Relaxed structures from a DFT study of Se on O's site in Ga2O3 (R-3c)

They can include metastable forms and reference structures, such as a clean host or a free molecule. Learned potentials proposed many of the starting structures, and made any amorphous part.

A periodic cell (Ga32O47Se, charge +6), relaxed in HSE06:
80
Lattice="-4.9855 -8.6352 0 -9.971 0 0 -4.9855 -2.8784 -8.9624" pbc="T T T"
Ga -14.935 -8.59 -8.653
Ga -9.936 -8.518 -8.621
Ga -12.51 -4.334 -8.576
Ga -7.534 -4.285 -8.619
Ga -5.007 -2.79 -8.524
O -13.989 -10.074 -7.884
O -8.964 -10.017 -7.859
O -11.692 -8.716 -7.932
O -16.692 -8.641 -7.896
O -14.19 -7.005 -7.852
O -6.762 -2.717 -7.919
O -9.197 -6.999 -7.765
O -11.493 -5.695 -7.785
O -6.497 -5.667 -7.847
O -14.234 -4.351 -7.827
O -9.213 -4.405 -7.793
O -11.739 -2.731 -7.834
Ga -12.449 -7.188 -7.039
Ga -7.44 -7.08 -6.995
Ga -9.994 -2.848 -7.005
Ga -17.323 -9.865 -6.612
Ga -12.529 -10.086 -6.542
Ga -14.911 -5.706 -6.48
Ga -9.932 -5.714 -6.272
O -15.727 -10.184 -5.659
O -10.75 -10.057 -5.719
O -13.178 -8.497 -5.657
O -8.249 -8.544 -5.595
O -15.924 -7.124 -5.625
O -10.97 -7.147 -5.582
O -13.23 -5.809 -5.607
O -10.742 -4.162 -5.562
O -8.432 -2.869 -5.605
O -8.186 -5.857 -5.529
O -5.671 -4.026 -5.458
Se -4.662 -2.659 -5.404
Ga -14.94 -8.609 -4.943
Ga -9.966 -8.492 -4.768
Ga -7.503 -4.266 -4.661
Ga -12.323 -4.52 -4.596
Ga -12.442 -7.292 -4.191
Ga -7.432 -7.184 -4.163
Ga -9.961 -2.879 -4.2
O -4.297 -1.846 -3.866
O -6.497 -8.686 -3.427
O -14.179 -7.376 -3.43
O -11.712 -3.031 -3.394
O -9.185 -1.326 -3.419
O -11.424 -8.692 -3.333
O -9.187 -7.42 -3.335
O -11.688 -5.739 -3.294
O -6.685 -5.661 -3.276
O -3.964 -4.407 -3.32
O -8.997 -4.318 -3.34
O -6.754 -3.05 -3.269
Ga -4.941 -5.877 -2.577
Ga -9.936 -5.763 -2.538
Ga -5.013 -3.029 -2.545
Ga -7.509 -1.462 -2.546
Ga -2.339 -1.469 -2.487
Ga -14.93 -8.679 -2.209
Ga -12.436 -4.386 -1.872
Ga -7.529 -4.321 -1.876
Ga -10.004 -8.527 -1.847
O -3.372 -2.771 -1.275
O -5.777 -1.552 -1.312
O -8.237 -8.836 -1.212
O -10.738 -7.03 -1.084
O -13.507 -5.762 -1.108
O -8.481 -5.768 -1.133
O -10.717 -4.437 -1.13
O -5.7 -4.32 -1.149
O -8.204 -2.699 -1.072
O -10.889 -1.391 -1.077
O -13.297 -8.755 -1.041
O -5.683 -7.247 -1.043
Ga -12.458 -7.154 -0.358
Ga -7.515 -7.191 -0.37
Ga -9.959 -2.911 -0.323
Ga -5.008 -2.821 -0.005

A periodic cell (Ga32O47Se, charge +4), relaxed in r2SCAN with forces of up to 0.36 eV/Å left:
80
Lattice="-4.9855 -8.6352 0 -9.971 0 0 -4.9855 -2.8784 -8.9624" pbc="T T T"
Ga -14.923 -8.616 -8.659
Ga -12.404 -4.358 -8.651
Ga -7.526 -4.295 -8.656
Ga -9.948 -8.532 -8.647
Ga -4.932 -2.825 -8.373
O -8.941 -9.974 -7.874
O -16.672 -8.67 -7.881
O -11.69 -8.742 -7.894
O -14.174 -7.047 -7.855
O -6.499 -5.728 -7.924
O -14.178 -4.468 -7.923
O -6.716 -2.735 -7.883
O -13.973 -10.071 -7.839
O -9.197 -7.021 -7.798
O -11.462 -5.761 -7.797
O -9.217 -4.429 -7.81
O -11.753 -2.738 -7.795
Ga -12.443 -7.207 -7.016
Ga -7.452 -7.105 -7.019
Ga -9.981 -2.869 -7.009
Ga -17.353 -9.905 -6.588
Ga -12.502 -10.079 -6.498
Ga -14.928 -5.767 -6.529
Ga -9.963 -5.761 -6.341
O -5.858 -4.241 -5.686
O -15.729 -10.195 -5.64
O -10.8 -10.094 -5.589
O -8.253 -8.573 -5.581
O -13.197 -8.488 -5.63
O -15.94 -7.154 -5.641
O -10.961 -7.203 -5.566
O -8.212 -5.89 -5.576
O -13.241 -5.798 -5.618
O -10.732 -4.183 -5.578
O -8.445 -2.869 -5.601
Se -4.746 -2.873 -5.535
Ga -14.956 -8.611 -4.9
Ga -9.944 -8.573 -4.681
Ga -7.531 -4.306 -4.701
Ga -12.323 -4.498 -4.611
Ga -12.447 -7.277 -4.176
Ga -7.455 -7.171 -4.185
Ga -9.977 -2.86 -4.203
O -6.48 -8.63 -3.42
O -14.191 -7.34 -3.41
O -8.993 -4.298 -3.36
O -11.753 -2.992 -3.427
O -9.197 -1.308 -3.408
O -11.487 -8.653 -3.287
O -9.183 -7.314 -3.347
O -11.68 -5.719 -3.309
O -6.697 -5.634 -3.311
O -3.919 -4.439 -3.288
O -6.735 -3.017 -3.296
O -4.198 -1.227 -3.255
Ga -4.913 -2.911 -3.039
Ga -9.934 -5.756 -2.537
Ga -4.971 -5.849 -2.514
Ga -7.516 -1.447 -2.523
Ga -2.43 -1.39 -2.525
Ga -14.95 -8.655 -2.158
Ga -9.949 -8.601 -1.873
Ga -7.485 -4.324 -1.9
Ga -12.446 -4.349 -1.845
O -10.704 -4.444 -1.154
O -5.689 -4.379 -1.171
O -3.341 -2.755 -1.209
O -8.207 -8.767 -1.095
O -10.7 -7.057 -1.083
O -13.462 -5.76 -1.1
O -8.462 -5.749 -1.118
O -8.212 -2.733 -1.128
O -10.909 -1.395 -1.122
O -5.952 -1.448 -1.106
O -13.336 -8.736 -1.022
O -5.686 -7.18 -1.047
Ga -12.43 -7.163 -0.367
Ga -9.952 -2.898 -0.359
Ga -7.492 -7.173 -0.323
Ga -4.987 -2.851 -0.144

A periodic cell (Ga32O47Se, charge +6), relaxed in DD-RSH-CAM with forces of up to 0.15 eV/Å left:
80
Lattice="-4.9855 -8.6352 0 -9.971 0 0 -4.9855 -2.8784 -8.9624" pbc="T T T"
Ga -14.938 -8.591 -8.661
Ga -9.936 -8.509 -8.638
Ga -12.516 -4.331 -8.577
Ga -7.53 -4.278 -8.613
Ga -5.004 -2.778 -8.522
O -13.987 -10.07 -7.883
O -8.956 -10.006 -7.88
O -11.69 -8.71 -7.931
O -16.688 -8.636 -7.894
O -14.189 -7.005 -7.856
O -6.762 -2.709 -7.927
O -9.196 -6.992 -7.771
O -11.494 -5.689 -7.789
O -6.499 -5.665 -7.84
O -14.243 -4.352 -7.842
O -9.212 -4.4 -7.795
O -11.738 -2.731 -7.83
Ga -12.448 -7.183 -7.037
Ga -7.441 -7.077 -6.989
Ga -9.994 -2.844 -6.999
Ga -12.534 -10.077 -6.55
Ga -17.317 -9.859 -6.623
Ga -14.909 -5.712 -6.49
Ga -9.928 -5.711 -6.279
O -15.723 -10.179 -5.662
O -10.756 -10.041 -5.73
O -13.18 -8.492 -5.659
O -8.249 -8.546 -5.595
O -15.922 -7.128 -5.625
O -10.969 -7.14 -5.581
O -13.232 -5.809 -5.612
O -10.735 -4.166 -5.556
O -8.432 -2.866 -5.603
O -8.187 -5.857 -5.527
O -5.668 -4.008 -5.441
Se -4.688 -2.639 -5.4
Ga -14.936 -8.611 -4.937
Ga -9.965 -8.475 -4.77
Ga -12.316 -4.531 -4.592
Ga -7.507 -4.267 -4.647
Ga -12.438 -7.3 -4.196
Ga -7.429 -7.188 -4.167
Ga -9.962 -2.88 -4.205
O -4.341 -1.874 -3.876
O -6.495 -8.687 -3.416
O -14.174 -7.386 -3.431
O -11.71 -3.032 -3.39
O -9.186 -1.333 -3.409
O -11.427 -8.692 -3.333
O -9.188 -7.42 -3.337
O -11.684 -5.742 -3.298
O -6.679 -5.67 -3.276
O -3.95 -4.423 -3.302
O -8.997 -4.322 -3.339
O -6.762 -3.065 -3.247
Ga -4.929 -5.884 -2.59
Ga -9.937 -5.764 -2.53
Ga -5.013 -3.046 -2.54
Ga -7.507 -1.471 -2.539
Ga -2.32 -1.472 -2.464
Ga -14.927 -8.682 -2.209
Ga -10.005 -8.53 -1.854
Ga -12.44 -4.387 -1.885
Ga -7.53 -4.321 -1.874
O -3.377 -2.772 -1.29
O -5.771 -1.557 -1.319
O -8.238 -8.835 -1.21
O -10.74 -7.034 -1.087
O -13.505 -5.764 -1.116
O -8.48 -5.769 -1.133
O -10.722 -4.438 -1.128
O -5.697 -4.312 -1.145
O -8.209 -2.7 -1.07
O -10.895 -1.395 -1.072
O -13.299 -8.756 -1.036
O -5.678 -7.261 -1.036
Ga -12.461 -7.152 -0.358
Ga -7.514 -7.193 -0.366
Ga -9.96 -2.912 -0.318
Ga -5.009 -2.81 -0.002

A periodic cell (Ga32O47Se, charge +4), relaxed in r2SCAN with forces of up to 0.17 eV/Å left:
80
Lattice="-4.9855 -8.6352 0 -9.971 0 0 -4.9855 -2.8784 -8.9624" pbc="T T T"
Ga -14.919 -8.617 -8.662
Ga -7.526 -4.3 -8.656
Ga -9.953 -8.525 -8.646
Ga -12.401 -4.359 -8.648
Ga -4.929 -2.823 -8.387
O -8.941 -9.968 -7.872
O -16.666 -8.666 -7.883
O -11.691 -8.748 -7.884
O -14.17 -7.051 -7.857
O -6.498 -5.731 -7.925
O -14.178 -4.473 -7.922
O -6.714 -2.739 -7.886
O -13.974 -10.074 -7.836
O -9.195 -7.018 -7.797
O -11.46 -5.762 -7.797
O -9.218 -4.43 -7.812
O -11.759 -2.738 -7.785
Ga -12.442 -7.206 -7.013
Ga -7.453 -7.105 -7.021
Ga -9.98 -2.874 -7.006
Ga -17.343 -9.893 -6.587
Ga -12.502 -10.079 -6.496
Ga -14.931 -5.778 -6.533
Ga -9.964 -5.76 -6.35
O -5.853 -4.261 -5.678
O -15.728 -10.195 -5.633
O -10.812 -10.089 -5.563
O -8.255 -8.572 -5.579
O -13.196 -8.488 -5.626
O -15.943 -7.159 -5.639
O -10.962 -7.2 -5.565
O -8.212 -5.889 -5.577
O -13.242 -5.798 -5.622
O -10.737 -4.182 -5.579
O -8.446 -2.87 -5.601
Se -4.765 -2.87 -5.591
Ga -14.954 -8.608 -4.894
Ga -9.945 -8.565 -4.677
Ga -7.531 -4.306 -4.703
Ga -12.325 -4.502 -4.609
Ga -12.446 -7.273 -4.172
Ga -7.456 -7.172 -4.185
Ga -9.976 -2.859 -4.203
O -6.48 -8.632 -3.421
O -14.192 -7.337 -3.409
O -8.99 -4.295 -3.359
O -11.756 -2.992 -3.426
O -9.193 -1.309 -3.404
O -11.489 -8.651 -3.279
O -9.182 -7.312 -3.343
O -11.678 -5.718 -3.305
O -6.699 -5.634 -3.308
O -3.924 -4.437 -3.295
O -6.727 -3.019 -3.296
O -4.197 -1.223 -3.264
Ga -4.906 -2.905 -3.101
Ga -9.932 -5.754 -2.533
Ga -4.973 -5.846 -2.508
Ga -7.512 -1.452 -2.519
Ga -2.431 -1.389 -2.52
Ga -14.949 -8.655 -2.158
Ga -9.952 -8.598 -1.872
Ga -12.444 -4.347 -1.852
Ga -7.482 -4.328 -1.899
O -10.703 -4.444 -1.155
O -5.694 -4.395 -1.155
O -3.334 -2.754 -1.21
O -8.208 -8.768 -1.097
O -10.703 -7.055 -1.08
O -13.461 -5.757 -1.104
O -8.459 -5.751 -1.116
O -8.209 -2.733 -1.129
O -10.908 -1.398 -1.121
O -5.957 -1.441 -1.102
O -13.346 -8.73 -1.006
O -5.687 -7.18 -1.043
Ga -12.431 -7.154 -0.357
Ga -9.948 -2.902 -0.358
Ga -7.495 -7.176 -0.318
Ga -4.984 -2.852 -0.158

A periodic cell (Ga32O47Se, charge +3, atomic moments summing to 0.8 μB), relaxed in r2SCAN with forces of up to 0.11 eV/Å left:
80
Lattice="-4.9855 -8.6352 0 -9.971 0 0 -4.9855 -2.8784 -8.9624" pbc="T T T"
Ga -14.948 -8.626 -8.702
Ga -9.973 -8.634 -8.657
Ga -7.474 -4.308 -8.695
Ga -12.471 -4.317 -8.63
O -13.969 -10.039 -7.854
O -16.692 -8.702 -7.923
O -9.148 -7.068 -7.912
O -14.234 -7.048 -7.893
O -6.456 -5.698 -7.856
O -9.2 -4.449 -7.928
O -6.78 -2.728 -7.861
O -8.975 -10.085 -7.789
O -11.687 -8.767 -7.802
O -11.496 -5.74 -7.779
O -11.698 -2.731 -7.816
O -14.137 -4.363 -7.683
Ga -12.513 -7.233 -7.066
Ga -9.911 -2.875 -7.095
Ga -5.107 -2.836 -7.099
Ga -7.407 -7.146 -7.044
Ga -17.342 -9.893 -6.576
Ga -9.793 -5.817 -6.599
Ga -12.442 -10.06 -6.41
Ga -14.973 -5.715 -6.43
O -15.66 -10.2 -5.655
O -10.414 -4.23 -5.655
O -10.656 -10.208 -5.582
O -13.219 -8.561 -5.567
O -8.232 -8.478 -5.629
O -15.927 -7.188 -5.626
O -10.944 -7.068 -5.581
O -13.308 -6.104 -5.611
O -8.151 -5.889 -5.648
O -5.675 -4.114 -5.557
O -8.39 -2.869 -5.62
Ga -11.868 -5.138 -5.111
Se -12.889 -3.076 -4.938
Ga -14.995 -8.625 -4.782
Ga -9.959 -8.574 -4.777
Ga -7.473 -4.335 -4.783
Ga -7.488 -7.175 -4.201
Ga -9.841 -2.839 -4.25
Ga -12.585 -7.387 -4.093
Ga -5.2 -2.807 -4.013
O -11.79 -2.829 -3.522
O -6.532 -8.61 -3.37
O -9.234 -7.307 -3.381
O -6.763 -5.598 -3.366
O -9.034 -4.312 -3.363
O -11.498 -8.684 -3.344
O -14.282 -7.332 -3.326
O -11.769 -5.696 -3.335
O -6.869 -2.99 -3.305
O -9.256 -1.288 -3.348
O -4.275 -1.266 -3.326
O -4.139 -4.226 -3.194
Ga -9.982 -5.757 -2.531
Ga -5.073 -5.771 -2.503
Ga -7.557 -1.422 -2.456
Ga -2.549 -1.309 -2.456
Ga -14.999 -8.616 -1.935
Ga -10.012 -8.615 -1.933
Ga -12.554 -4.35 -1.94
Ga -7.537 -4.296 -1.915
O -10.793 -4.418 -1.215
O -3.231 -2.725 -1.159
O -13.264 -8.764 -1.096
O -8.274 -8.726 -1.111
O -10.752 -7.054 -1.127
O -5.775 -7.056 -1.089
O -13.495 -5.785 -1.121
O -8.495 -5.742 -1.123
O -5.798 -4.438 -1.084
O -8.279 -2.726 -1.065
O -10.968 -1.423 -1.119
O -6.005 -1.426 -1.105
Ga -4.988 -2.862 -0.375
Ga -12.482 -7.206 -0.348
Ga -7.51 -7.168 -0.292
Ga -10.017 -2.906 -0.327

A periodic cell (Ga32O47Se, charge +1, atomic moments summing to 0.8 μB), relaxed in r2SCAN:
80
Lattice="-4.9855 -8.6352 0 -9.971 0 0 -4.9855 -2.8784 -8.9624" pbc="T T T"
Ga -14.925 -8.604 -8.699
Ga -9.977 -8.614 -8.667
Ga -7.507 -4.308 -8.703
Ga -12.461 -4.292 -8.644
O -13.974 -10.048 -7.861
O -8.987 -10.048 -7.87
O -16.678 -8.623 -7.934
O -14.204 -7.032 -7.85
O -9.209 -7.038 -7.859
O -6.475 -5.694 -7.857
O -9.216 -4.444 -7.862
O -11.65 -2.693 -7.904
O -6.791 -2.731 -7.878
O -11.712 -8.755 -7.849
O -11.493 -5.733 -7.812
O -14.186 -4.383 -7.774
Ga -5.115 -2.808 -7.108
Ga -12.466 -7.2 -7.023
Ga -7.47 -7.078 -7.027
Ga -9.932 -2.88 -7.04
Ga -17.245 -9.791 -6.598
Ga -9.944 -5.796 -6.458
Ga -12.494 -10.053 -6.427
Ga -14.951 -5.726 -6.407
O -15.613 -10.161 -5.655
O -10.764 -10.206 -5.619
O -13.229 -8.522 -5.593
O -8.227 -8.434 -5.635
O -15.93 -7.179 -5.61
O -10.948 -7.207 -5.593
O -13.228 -6.001 -5.584
O -8.22 -5.877 -5.618
O -10.596 -4.244 -5.577
O -5.77 -4.179 -5.582
O -8.447 -2.876 -5.606
Se -13.221 -2.85 -5.461
Ga -9.96 -8.66 -4.798
Ga -14.959 -8.612 -4.76
Ga -7.508 -4.33 -4.777
Ga -12.208 -4.688 -4.723
Ga -12.485 -7.338 -4.17
Ga -7.483 -7.193 -4.194
Ga -9.936 -2.863 -4.194
Ga -5.096 -2.953 -4.006
O -6.514 -8.648 -3.381
O -9.218 -7.342 -3.377
O -6.743 -5.629 -3.354
O -9 -4.326 -3.353
O -11.481 -8.694 -3.348
O -14.215 -7.355 -3.342
O -11.712 -5.755 -3.293
O -4.028 -4.376 -3.262
O -11.677 -3.008 -3.345
O -6.801 -3.017 -3.315
O -9.224 -1.31 -3.346
O -4.261 -1.317 -3.331
Ga -9.945 -5.781 -2.529
Ga -5.021 -5.793 -2.513
Ga -7.516 -1.44 -2.485
Ga -2.5 -1.432 -2.527
Ga -14.98 -8.643 -1.949
Ga -9.981 -8.642 -1.945
Ga -12.503 -4.32 -1.908
Ga -7.499 -4.313 -1.924
O -10.737 -4.438 -1.153
O -13.242 -8.776 -1.113
O -8.242 -8.759 -1.136
O -10.721 -7.065 -1.131
O -5.76 -7.073 -1.125
O -13.461 -5.768 -1.103
O -8.469 -5.752 -1.125
O -5.77 -4.444 -1.093
O -8.251 -2.742 -1.082
O -3.263 -2.739 -1.123
O -10.961 -1.428 -1.111
O -5.985 -1.44 -1.113
Ga -12.469 -7.205 -0.369
Ga -7.494 -7.186 -0.308
Ga -9.989 -2.879 -0.304
Ga -5.008 -2.868 -0.297
